DFT results

In the lab, YAlSi (Cmcm) shows a volume of 19.57 Å³/atom (diffraction). Within optB86b-vdW, YAlSi (Cmcm) is found to have a volume of 20 Å³ per atom.
Within r2SCAN+rVV10, Rb4Hg3Sn3F18 (P-3) is found to have an energy above competing phases of 39 meV/atom.
Ca3Rh2Ge3 (Cmcm) was studied in DFT-PBEsol, where its spin polarisation of the current, negative for the minority spin equals 0.0 %.
Within DD-r2SCANH with spin-orbit coupling, KBi(CO3)2 (R-3) is found to have an excess of the least direct gap over the band gap by DD-r2SCANH of 0.08 eV.
Experiment gives CsPbF3 (Pm-3m) a refractive index of 1.599 (powder, at 589 nm, grain immersion). Within r2SCAN, of the electrons alone, at long wavelengths, CsPbF3 (R3c) is found to have a refractive index of 1.670 and a birefringence of 0.003.
Within DFT-HSE06, Al2N3H3 (Imm2) is found to have a formation energy of -0.8 eV per atom.
AgCdScI6 (P312) was studied in DFT-HSE06, where its calculated least direct gap equals 2.07 eV.
LaMgCu (P-62m) was studied in DFT-r2SCAN, where its magnetic moment equals 0.0 μB per atom.
MgFe2Co2Si3 (P-4m2) was studied in DFT-r2SCAN, where its largest atomic moment equals 0.83 μB, its magnetisation equals 0.00 T, its size of the spin polarisation at Fermi level equals 0.0 % and its lead of parallel spins over the best other order equals -33.6 meV per magnetic atom.
Within DFT-r2SCAN, Ni5Be2H2 (P4/mmm) (remark: the magnetic order is undecided) is found to have a magnetic moment of 0.0 μB per atom.
Within r2SCAN+rVV10 with independent particles and G0W0's gap, at 1064 nm, Li3LaSb2 (P-3m1) is found to have a birefringence at 1064 nm, if that lies below the direct gap of 0.312 and a refractive index at 1064 nm, if that lies below the direct gap of 4.15.
Within r2SCAN+rVV10, CaZn2N2 (P-3m1) is found to have a density of 5.44 g/cm³, an energy above competing phases of -108 meV/atom and a cohesive energy of 3.63 eV/atom.
Within r2SCAN+rVV10, Pb2Cu2Te3 (Pnma) is found to have a lowest optical vibration of -21 cm⁻¹ and a highest vibration at Γ, with the longitudinal shift of 231 cm⁻¹.
When RhSb2 (P21/c) is measured, the volume is 21.58 Å³/atom (diffraction). RhSb2 (Pa-3) was studied in DFT-r2SCAN, where its volume equals 22 Å³ per atom.
Within DFT-PBEsol, Ca3Y6Cu5Si5 (P-6m2) is found to have a magnetic moment of 0.0 μB per atom.
Within phonons at Γ and the response to a field (PBEsol), LiSmSe2 (P3m1) (temperature: 300, carriers: holes, doping: 19) is found to have a static permittivity, as AMSET was given it of 14.0 and a polar phonon's effective energy of 29 meV.